| formula | space group | case | method | remark | result | experiment |
|---|---|---|---|---|---|---|
| tetragonal Ti₃NbRu₃Co | P4mm | - | PBEsol | - | formation energy from the elements -0.55 eV/atom | - |
| B19 TiAu | Pmma | -1.5% axial strain in the [010] direction | TASK | - | DOS within ~0.2 eV of E_F 0.672 states/eV per atom; Fermi velocity averaged over the Fermi surface 4.390 10⁵ m/s; spin polarization P close to the Fermi level 2.70 %; maximum local spin moment 1.177 Bohr magnetons | unstrained TiAu (orthorhombic Pmma): ordered moment = 0.15 μB (for Ti, neutron diffraction) |
| HfTi3SiC2 | Cmcm | - | r2SCAN | - | formation energy from the elements -0.91 eV/atom | - |
| Si5Ge3C2 | Cm | at 3 GPa | PBEsol | - | mean atomic volume 16.0 Å³ per atom | - |
| tetragonal Au₃Pd₄ | I4/mmm | - | PBEsol | - | mean atomic volume 15.7 Å³ per atom | - |
| MnPt5Sb | P4/mmm | - | r2SCAN | - | c13 159.8 GPa; c33 268.4 GPa; c44 81.60 GPa; maximum local spin moment 4.240 Bohr magnetons; M_orb for the most magnetic atomic species 0.032 Bohr magnetons; Voigt-Reuss-Hill Poisson ratio ν_VRH 0.335 | - |
| Pt2Mo-type VNi₂ | - | - | optB86b-vdW | - | DOS within ~0.2 eV of E_F 0.869 states/eV per atom; Fermi velocity averaged over the Fermi surface 3.483 10⁵ m/s | - |
| Ag2CdSnTeS2Se | Cm | -1.2% uniaxial strain along [010] | HSE06 | - | computed energy band gap 0.77 eV | - |
| MnNi3Co | I4mm | - | MEAM (force field) | - | mean atomic volume 11.3 Å³ per atom | - |
| CrRh4 | I4/m | - | MS-B86bl | - | DOS within ~0.2 eV of E_F 0.932 states/eV per atom; spin polarization P close to the Fermi level 25.44 %; maximum local spin moment 2.575 Bohr magnetons | - |
| In2Cu2BiSb | P-4m2 | at 1 GPa | LDA | doubtful: the k-mesh, or the interpolation on it, may be too coarse | DOS within ~0.2 eV of E_F 0.478 states/eV per atom | - |
| cubic CrFe₄Rh | F4̄3m | +2.25% (001) biaxial strain | r2SCAN | - | DOS within ~0.2 eV of E_F 0.967 states/eV per atom; spin polarization P close to the Fermi level 59.90 %; maximum local spin moment 3.241 Bohr magnetons | - |
| monoclinic Mg₂Cd₃ZnO₆ | P2/m | -1.5% axial strain in the [010] direction | PBE0@PBE | - | computed energy band gap 2.25 eV | - |
| tetragonal Bi₃O₄I | P4/mmm | - | r2SCAN | - | elastic Debye temperature θ_D 248.2 K | - |
| rhombohedral RaPtCl₆ | R3̄m | +1.5% biaxial (0001) strain at constant perpendicular cell length | SG4 | - | computed E_g (direct) 1.708 eV | - |
| trigonal Al₆As₅Sb | P3m1 | - | GFN1-xTB (tight binding) | - | wavenumber of the lowest-lying optical phonon at the Brillouin zone centre (negative if imaginary) -29.14 cm⁻¹ | - |